{"formula": "Ni3IrGe2Si2", "sg": "Pm, #6", "case": "+2% biaxial strain in the (001) plane", "xc": "PBE", "atomic volume [Å^3/atom]": 14}
{"formula": "kyawthuite (bismuth antimonate)", "xc": "PBEsol", "lattice parameter a [Å]": 12.00, "unit cell dimension b [Å]": 4.936, "c-axis length [Å]": 5.495, "mass per unit volume [g/cm3]": 8.368, "mean nearest-neighbor separation [Å]": 2.020, "angle β between the conventional lattice vectors a and c [deg]": 105.8, "measured": "b = 4.878 Å (single crystal, single-crystal XRD, on the paper's own axes)"}
{"formula": "CuAu-ordered Al0.5In0.5As", "sg": "P-4m2, #115", "xc": "rSCAN", "computed min. direct gap [eV]": 1.184}
{"formula": "ordered Hf0.25Zr0.75O2", "sg": "I-42m, #121", "case": "at 12 GPa", "xc": "SevenNet-l3i5+D3(BJ) (machine-learned potential)", "minimum optical phonon frequency ω_min at the Γ point (imaginary modes negative) [cm-1]": 115.6}